## NbW5 in No. 65
GGA-PBEsol results
bulk modulus B: 296 GPa

## Hg2Cd2S3Se in No. 156
Stillinger-Weber (force field) results
bulk modulus B: 63 GPa

## BaCu2Se2 in I4/mmm
r²SCAN results
bulk modulus B: 62 GPa

## Cu6PbSb in No. 123
MACE-MPA-0 (machine-learned potential) results
bulk modulus B: 93 GPa

## Al4GeO8 in No. 12
SevenNet-l3i5+D3(BJ) (machine-learned potential) results
bulk modulus B: 173 GPa

## NaCl-type tin telluride
vdW-DF-cx results
remark: doubtful: the cell's symmetry or starting geometry may have kept it from a lower structure
bulk modulus B: 42 GPa
experiment: bulk modulus = 42 GPa (rock-salt)

## IrNi7Ge2Si6 in Pm
MACE-MPA-0 (machine-learned potential) results
bulk modulus B: 159 GPa

## InN in F-43m
GGA-PBEsol results
bulk modulus B: 135 GPa
experiment: InN (P63mc): bulk modulus = 126 GPa (powder)

## Hf2Ti2CN3 in No. 166
PET-MAD-S 1.6 (machine-learned potential) results
bulk modulus B: 240 GPa

## CsCl-type ZnAg
GGA-PBEsol results
bulk modulus B: 116 GPa

## AgInIr4O8 in No. 216
SevenNet-0 (machine-learned potential) results
bulk modulus B: 111 GPa

## Sn7S2Se5 in No. 166
MACE-MPA-0 (machine-learned potential) results
bulk modulus B: 50 GPa